When the (001) surface of low-temperature orthorhombic NaCN (Pmmn) (4.9 Å film) is calculated with MS1, the ionization potential is 7.56 eV.
When a Ga₂LaPd₂Sc(101̄0) slab (P3̄m1, trigonal) (11.5 Å thin film) is calculated with HSE06 (remark: doubtful), the density of states within about 0.2 eV of the Fermi level is 0.568 states/eV per atom.
When Te₁₂Th₇ (P6̄, hexagonal) is calculated with r2SCAN, the lattice constant a is 12.57 Å and the lattice constant c is 4.385 Å.
We ran PBEsol+U on the neutral Zn_Cd defect in ordered Mg₀.₂₅Cd₀.₂₅Zn₀.₅Te (Pm, monoclinic) (32-atom simulation cell) and found that its computed widest gap near the Fermi level is 1.097 eV and its computed gap between filled and empty levels is 1.097 eV.
We ran HSE06 on the neutral Arᵢ defect in BaCa₂CuLa (P4/mmm, tetragonal) (30-atom simulation cell) and found that its density of states within about 0.4 eV of the Fermi level is 0.883 states/eV per atom.
When Nb3Au (P4/mmm) is calculated with r2SCAN, the volume is 17.8 Å³ per atom. Measurements on Nb3Au (Pm-3n) find a volume of 17.56 Å³/atom (diffraction).
When Sc9SbGe6 (P-31m) (far pair) is calculated with r²SCAN-L, the density of states within about 0.4 eV of the Fermi level is 0.651 states/eV per atom.
We ran PBEsol on GeMo₃Nb₃Sn (R3, rhombohedral) and found that its density of states within about 0.4 eV of the Fermi level is 0.474 states/eV per atom.
We ran HSE06 on Ga₆P₅Sb (Cm, monoclinic) and found that its mean distance from P to its 4 nearest neighbours is 2.363 Å.
We ran optB88-vdW on CSi₅Sn₂ (Pm, monoclinic) and found that its density of states within about 0.4 eV of the Fermi level is 0.223 states/eV per atom.
We ran LDA on the Zr_La defect in LaPd₇ (Fm3̄m, cubic) (1/4 substitution) and found that its density of states within about 0.4 eV of the Fermi level is 1.059 states/eV per atom.
We ran HSE06 on Br₄Cl₂PdRb₂ (I4/mmm, tetragonal) and found that its computed band gap is 1.58 eV.
When the Sb_Te defect (site 1 of 3) in ordered CdSe₀.₁₂₅Te₀.₈₇₅ (Fmm2, orthorhombic) (x_Sb = 7.14%) is calculated with HSE06, the computed widest gap near the Fermi level is 1.105 eV and the computed gap between filled and empty levels is 0.000 eV.
We ran PBEsol on an orthorhombic nickel germanide(110) slab (Pnma, orthorhombic) (4.3 Å thin film) and found that its surface energy is 1.58 J/m².
We ran r²SCAN+SOC on a Cl₄Cs₂I₂Nb(100) slab (I4/mmm, tetragonal) (11.6 Å thin film) and found that its computed band gap is 0.00 eV.
We ran HSE12 on the Se_Te defect in Te₂Y₆Zn (P6̄2m, hexagonal) (1/6 substitution) and found that its density of states within about 0.4 eV of the Fermi level is 0.809 states/eV per atom.
We ran HSE06 on a Co₃Ru₂(100) slab (C2/m, monoclinic) (10.9 Å thin film) and found that its density of states within about 0.2 eV of the Fermi level is 0.408 states/eV per atom, its spin polarisation near the Fermi level is -26.74 % and its largest spin moment on one atom is 2.287 μB.
When Ba₃FeNb₂O₉ (P3̄m1, trigonal) is calculated with PBEsol, the volume is 13.4 Å³ per atom.
We ran PBEsol on a neutral Sr-on-Ca antisite in SrCa2Ir (Cmcm) (24-atom cell) and found that its density of states within about 0.4 eV of the Fermi level is 0.513 states/eV per atom.
When Br₂CoH₄O₂ (C2/m, monoclinic) is calculated with HSE06, the computed gap between filled and empty levels is 4.017 eV and the largest spin moment on one atom is 2.619 μB.
We ran LDA on a N₇Sc₅Y₂(100) slab (C2/m, monoclinic) (10.2 Å thin film) and found that its ionization potential is 3.31 eV.
When the neutral Ca_La defect in CaLa₄Se₅ (I4/m, tetragonal) (30-atom cell, chemical potentials of the pure elements) is calculated with r2SCAN, the formation energy is 0.03 eV.
We ran r2SCAN on Pd substituting for P (site 4 of 4) in beta-ZnP2 (P21/c) (6.25% Pd) (remark: doubtful) and found that its net spin moment of the cell is 0.333 μB and its largest spin moment on one atom is 0.061 μB.
When the (100) surface of YRuSb2 (P4/nmm) (13.0 Å film) is calculated with HSE06, the computed band gap is 0.00 eV.